DFT results

lead bismuth niobium oxide (Pb2BiNbO6) (Pmm2) by rev-vdW-DF2 -> formation enthalpy -1.8 eV per atom
Ge2CO6 (C222) by revPBE -> average electron effective mass 0.48 m0
ω-Ti, +1% uniaxial strain along [11-20] by PBE -> V/N 17 Å3/atom; vs lab value: unstrained Ti (P63/mmc): volume 17.66 Å³/atom (diffraction)
Rb2PtH6 (Fm-3m) by vdW-DF -> Poisson's ratio (Voigt–Reuss–Hill average) 0.295, vL (polycrystal) 2.487 km s⁻¹, shear sound speed (polycrystalline) 1.340 km s⁻¹, Debye temperature (elastic) 169.7 K
cadmium cobalt oxide (CdCo3O4) (P-4m2) by LDA (remark: not the ground state) -> average DOS within approximately ±0.2 eV of the Fermi level 1.065 states/eV per atom, spin polarisation near the Fermi level -66.28 %, max. atomic spin moment ms 2.462 μB
Ge3Si (P3m1), +2.4% biaxial strain in the (0001) plane, other dimensions held by Tersoff (force field) -> frequency of the lowest Γ-point optical mode (negative values denote imaginary frequencies) 77.21 cm⁻¹
MoRu2 intermetallic (Fd-3m) by PBE -> mass density 11.03 g/cc, mean nearest-neighbour distance 2.658 Å, lattice parameter a 7.108 Å, average distance from the Mo site to its 16 nearest neighbors 2.980 Å
fluorite CaF2 by PBEsol (remark: without LO-TO splitting) -> highest Γ-point phonon frequency 320 cm⁻¹; vs lab value: highest zone-centre phonon 320 cm⁻¹ (fluorite, Raman spectroscopy)
MgGeO2 (P4mm) by HSE06@PBE -> calculated energy band gap 2.0 eV
SeS (P2), at 4.5 GPa by PBE+D3(BJ) -> V/N 20 Å3/atom
calcium gold gallium oxide (Ca2AuGaO4) (P4/mmm) by LDA -> average DOS within approximately ±0.2 eV of the Fermi level 0.143 states/eV per atom
ScAl2P2As (P-6m2) by PBE+D3(BJ) (remark: doubtful: the gap is so narrow that the bands may be inverted) -> direction-averaged hole mass mh (harmonic mean) 0.420 m0
ReSTe (P-6m2) by r2SCAN+D3(BJ) -> formation enthalpy -0.1 eV per atom
AgSn intermetallic (Pm-3m) by r2SCAN+D3(BJ) -> average DOS within approximately ±0.2 eV of the Fermi level 0.335 states/eV per atom
L12 Fe3Ni by PBEsol (remark: doubtful) -> spin polarisation near the Fermi level 15.70 %, VRH shear modulus G 98.33 GPa, aggregate Young's modulus Y (VRH) 249.6 GPa, C11 247.8 GPa, C12 146.3 GPa, Poisson's ratio (Voigt–Reuss–Hill average) 0.269
hcp Sn by SCAN -> average DOS within approximately ±0.2 eV of the Fermi level 0.490 states/eV per atom
TaNbIr2 intermetallic (P4/mmm), +0.8% biaxial strain in the (001) plane by PBEsol (remark: without LO-TO splitting) -> highest Γ-point phonon frequency 226 cm⁻¹
Ga4NAs3 (R3m) by PBE -> calculated energy band gap 0.0 eV
cesium potassium chloride (CsKCl2) (R-3m) by PBEsol -> lattice parameter a 4.626 Å, c 22.97 Å, mass density 2.842 g/cc, mean nearest-neighbour distance 3.232 Å, shortest K–neighbor distance in the first coordination shell 3.174 Å, d_max from K to its first coordination shell 3.174 Å
beryllium cadmium zinc sulfide (BeCdZnS3) (P3m1) by HSE06@PBE -> calculated lowest direct bandgap 2.771 eV
ScY2AlN4 (P-42m) by PBEsol -> mass density 4.269 g/cc, mean nearest-neighbour distance 2.051 Å, lattice parameter a 4.972 Å, c 4.811 Å, average distance from the Y site to its 4 nearest neighbors 2.231 Å
Fe5Co3Pt2 intermetallic (P4/mmm) by PET-OMat-S (machine-learned potential) -> C44 102.5 GPa, Poisson's ratio (Voigt–Reuss–Hill average) 0.331, vL (polycrystal) 5.067 km s⁻¹, shear sound speed (polycrystalline) 2.549 km s⁻¹, Debye temperature (elastic) 366.8 K
LiDy4FeCd2 intermetallic (R-3m) by SevenNet-l3i5 (machine-learned potential) -> frequency of the lowest Γ-point optical mode (negative values denote imaginary frequencies) 35.35 cm⁻¹
iron platinum germanide (Fe6PtGe) (P4/mmm), -2.4% uniaxial strain along [001], other dimensions held by WC -> average DOS within approximately ±0.2 eV of the Fermi level 0.782 states/eV per atom, spin polarisation near the Fermi level -12.62 %, max. atomic spin moment ms 2.525 μB